DFT results

formula; symmetry; system; functional; remark; result; expt.
SnInAg6; P4/mmm; tin-site arsenic (As_Sn), on 1 of 4 sublattice sites; DFT (PBE); doubtful; substitution energy 0.3 eV; -
SnMg4Si3N8; C2; neutral antisite magnesium on the silicon sublattice (Mg_Si) (site 2 of 2), 32-atom supercell; PBE+D3(BJ); -; "theoretical widest gap near the Fermi level 2.583 eV; theoretical gap between filled and empty levels 0.000 eV"; -
Nb8Ni2SnSi; P422; -; SevenNet-0 (machine-learned potential); -; energy of formation -0.2 eV/atom; -
MgCdZn2O4; P3m1; neutral H interstitial, 48-atom cell; DFT (PBE); -; largest shift of a host atom 1.126 Å; -
PbBr2; Cmce; 2D sheet, 3 ML; rev-vdW-DF2; -; electron affinity 4.5 eV; -
SnSe2; -; 2D sheet; WC; -; theoretical band gap 0.7 eV; -
GaCs4B3Se12; P1; -; HSE06@PBE; -; theoretical band gap 2.6 eV; -
HfC; -; (001) slab, ≈9-Å-thick layer; RPBE; -; density of states within about 0.2 eV of the Fermi level 0.149 states/eV per atom; -
Ga2BaAs2(010) surface; P2_1/c; thickness t = 20.2 Å; DFT (PBE); -; ionization energy 4.2 eV; -
Pd4Te7Se; R3; -; MACE-MPA-0 (machine-learned potential); -; bulk modulus 57 GPa; -
NbTiO4; -; (100) slab, ~10 Å slab cut parallel to {110} of the tetragonal parent structure, with Se occupying the outermost O sites; RPBE; -; work function 4.9 eV; -
NiFe5C2; C2; -; DFT (PBE); doubtful: it includes the strain energy of another functional's geometry; energy of mixing from Ni3C and Fe3C in the R-3c structure 19.04 meV/atom; -
Pb3I5Cl; -; 2D sheet; HSEsol; -; theoretical band gap 3.3 eV; -
PtScMgSi(10-10) surface; P6_3mc; thickness t = 3.7 Å; PW91; -; work function 2.9 eV; -
HfWN2; P-6m2; (11-20) surface, 5.9 Å film; DFT (PBE); -; work function 4.1 eV; -
GaAl4Sb5; Imm2; (100) surface, 6.5 Å film; DFT (r2SCAN); -; ionization energy 5.1 eV; -
AlSc2N3; Immm; -; DFT (PBEsol); -; theoretical band gap 0.4 eV; -
Mg2BaSb2; P4/nmm; -; PW91; -; density of states within about 0.4 eV of the Fermi level 0.367 states/eV per atom; -
NiMoP2; P63/mmc; (10-10) surface, 11.6 Å film; DFT (PBE); -; work function 4.9 eV; -
TlCsClI(110) surface; P4mm; thickness t = 6.8 Å; DFT (PBEsol); -; ionization energy 4.9 eV; -
GaInS3(11-20) surface; R3c; thickness t = 6.4 Å; r2SCAN+D3(BJ)-ATM; -; theoretical band gap 1.6 eV; bulk GaInS3 (P61): band gap = 2.73 eV (imaging spectroscopic ellipsometry)
YCI; C2/m; sheet, 1 layer; DFT (r2SCAN); doubtful: it includes the strain energy of another functional's geometry; energy of formation -1.2 eV/atom; -
AlBeB(110) surface; F-43m; thickness t = 8.7 Å; DFT (PBEsol); -; "mean distance to the nearest neighbour 2.103 Å; distance between the film's outermost nuclei 7.148 Å; shortest distance between two atoms 2.040 Å"; -
rock-salt InN; Fm-3m; (001) surface, 14.0 Å film; optB88-vdW; -; density of states within about 0.2 eV of the Fermi level 0.271 states/eV per atom; -
WSSe; Cm; 2D sheet, layer number N = 1; DFT-LDA; -; ionization energy 5.6 eV; -
hexagonal GaN(10-10) surface; -; thickness t = 11.2 Å; DFT (r2SCAN); -; theoretical smallest direct gap 1.824 eV; bulk GaN (wurtzite, P63mc): band gap = 3.51 eV (2 K)
C15 Zn2Zr; Fd-3m; zirconium-site niobium (Nb_Zr), on 1 of 8 sublattice sites; DFT (PBEsol); -; substitution energy 0.5 eV; -
Li2AgAl; F-43m; (110) surface, 6.6 Å film; PET-OMat-S (machine-learned potential); -; surface energy 0.8 J/m2; -
ZrTiPTe2; -; neutral titanium-site vacancy (V_Ti) in a sheet, 35-atom supercell; DFT (PBE); -; density of states within about 0.4 eV of the Fermi level 0.514 states/eV per atom; -
BiPd2Sb(11-20) surface; P-6m2; thickness t = 8.4 Å; DFT (PBE); -; density of states within about 0.2 eV of the Fermi level 0.492 states/eV per atom; -
Ti2CN; Pmmn; -; DFT (PBE); -; density of states within about 0.2 eV of the Fermi level 0.284 states/eV per atom; -
Ag6Sc3Na3As4P2; P321; neutral antisite silver on the arsenic sublattice (Ag_As) (next to 6 Ag and 3 Na), 36 atoms per supercell, pure elements as reference; DFT-LDA; doubtful: it includes the strain energy of another functional's geometry; defect formation energy 1.0 eV; -